Simulation summary

Within rMS-RPBEl, BiCa₂HfO₆ (R3) is found to have a volume of 14.5 Å³ per atom.

Within rVV10, C10H4N2S2 (P21/c) is found to have a volume of 12.2 Å³ per atom. In the lab, it shows a volume of 12.86 Å³/atom (293 K, diffraction).

Mn2Hg2S3Te (Pmmm) was studied in LDA (remark: not the ground state), where its density of states within about 0.2 eV of the Fermi level equals 0.254 states/eV per atom, its spin polarisation near the Fermi level equals 48.30 % and its largest spin moment on one atom equals 4.539 μB.

Within GGA-PBEsol, Al₇Ba₂Ir₂Tl (P2/m) (remark: without LO-TO splitting) is found to have a highest zone-center phonon frequency of 465 cm⁻¹.

PtS₆Se₂Zr₃ (R3̄m) (+1.6% uniaxial strain along [0001]) was studied in r²SCAN, where its energy relative to the unstrained cell equals 1.271 meV/atom and its uniaxial stress, positive in tension equals 1.143 GPa.

Within r²SCAN, MgPbTe₆Zn₄ (P3m1) is found to have a hole mass (harmonic mean over directions) of 0.378 m_e.

CoPd2NiSi4 (Pm) was studied in r²SCAN, where its density of states within about 0.4 eV of the Fermi level equals 0.268 states/eV per atom.

B₄MgMn₂W (Pmmm) was studied in OFR2, where its density of states within about 0.2 eV of the Fermi level equals 0.504 states/eV per atom.